According to PBE, stishovite (silicon dioxide) has a computed minimum direct energy gap of 5.271 eV. In experiments on it, the optical gap is 8.75 eV (single crystal, 290 K, optical absorption threshold).

At the PBEsol level, tetragonal perovskite BTO (under uniaxial strain of -1.2% in the [110] direction) shows a computed minimum direct energy gap of 2.205 eV. When unstrained BaTiO3 (tetragonal, P4mm) is measured, the smallest direct gap is 3.13 eV (single crystal, 298 K, from k^2 extrapolation, optical absorption edge).

At the LDA level, monoclinic GeO12Si4Sn (space group C2) (-2% isotropic strain within the (001) plane) shows a computed minimum direct energy gap of 3.571 eV.

At the GW (G0W0@LDA) level, tetragonal BrClH2Sr2 (space group P4mm) (under uniaxial strain of +1.6% in the [100] direction) shows a computed minimum direct energy gap of 5.919 eV.

At the r2SCAN level, monoclinic ordered Ge0.3125Si0.6875 (space group Pm) (-2% isotropic strain within the (010) plane) (remark: doubtful: the gap is so narrow that the bands may be crossed or inverted) shows a computed minimum direct energy gap of 0.100 eV.

At the HSE06 level, monoclinic LuO7ScSi2 (space group C2) (at a pressure of 8 GPa) shows a computed minimum direct energy gap of 6.848 eV.

According to PBE, Ge2CO6 (space group C2) (+1.6% biaxial strain in the (001) plane) has a computed minimum direct energy gap of 3.776 eV.

According to HSE06, orthorhombic ordered Sn0.25Si0.75O2 (space group Cmmm) has a computed minimum direct energy gap of 5.733 eV.

According to r2SCAN, tetragonal lead monoxide (PbO) (space group P4/nmm) (constrained to the SnO lattice) has a computed minimum direct energy gap of 1.914 eV. As measured, unstrained PbO (P4/nmm) has a smallest direct gap of 2.84 eV (300 K, optical absorption).

At the PBE level, monoclinic ordered Ge0.5Si0.5O2 (space group C2) (under uniaxial strain of +1.5% in the [100] direction) shows a computed minimum direct energy gap of 4.416 eV.

According to GLLB-SC, Ga2AlAs3 (space group Imm2) has a computed minimum direct energy gap of 1.630 eV.

According to r2SCAN, trigonal As5In6P (space group P3m1) has a computed minimum direct energy gap of 0.243 eV.

According to HSE06@PBE, GaAl2P3 (space group Imm2) (on the lattice of GaAl2As3) has a computed minimum direct energy gap of 2.553 eV.

According to GLLB-SC, a two-dimensional structure of ordered AlTe0.25Se0.5S0.25 (+6% in-plane biaxial strain) has a computed minimum direct energy gap of 2.926 eV.

At the WC level, GaAlN2 (space group P3m1) shows a computed minimum direct energy gap of 2.565 eV.

According to PBEsol+D3, hexagonal calcium iodide (CaI2) (space group P63mc) (constrained to the CdI2 lattice) has a computed minimum direct energy gap of 3.792 eV.

At the PBEsol level, tetragonal ordered PbS0.2Te0.8 (space group I4/mmm) shows a computed minimum direct energy gap of 0.290 eV.

At the PBEsol level, Mg2Si (space group Fm-3m) (remark: doubtful: the gap is so narrow that the bands may be crossed or inverted) shows a computed minimum direct energy gap of 1.888 eV. In the lab, it shows a smallest direct gap of 2.17 eV.

At the PBE0@PBE level, rh-indium(III) oxide (under uniaxial strain of +1.5% in the [0001] direction) shows a computed minimum direct energy gap of 3.359 eV. Experimentally, unstrained In2O3 (Ia-3) has a band gap of 2.6 eV.

At the HSE06@PBE level, hexagonal AlB7N8 (space group P-6m2) (at a pressure of 3 GPa) shows a computed minimum direct energy gap of 3.848 eV.

According to HSE03, rhombohedral Bi2InO6Sc (space group R3) (strained +2.25% in shear between [0001] and [11-20]) has a computed minimum direct energy gap of 4.161 eV.

According to PBE, rhombohedral ordered In0.75Al0.25P (space group R3m) has a computed minimum direct energy gap of 0.828 eV. Experiment gives In0.75Al0.25P (alloy, P63mc) a band gap of 2.05 eV (nanostructure, 300 K, cathodoluminescence).

According to LDA (VWN), cubic KLaO6Ti2 (space group Fm-3m) has a computed minimum direct energy gap of 1.704 eV.

At the mBJ level, rhombohedral AlGaO3 (space group R-3) (+1.6% biaxial strain parallel to (0001), zero out-of-plane strain) shows a computed minimum direct energy gap of 5.355 eV. Experimentally, AlGaO3 (alloy, R-3c) has a band gap of 6.45 eV (film, XPS energy-loss onset).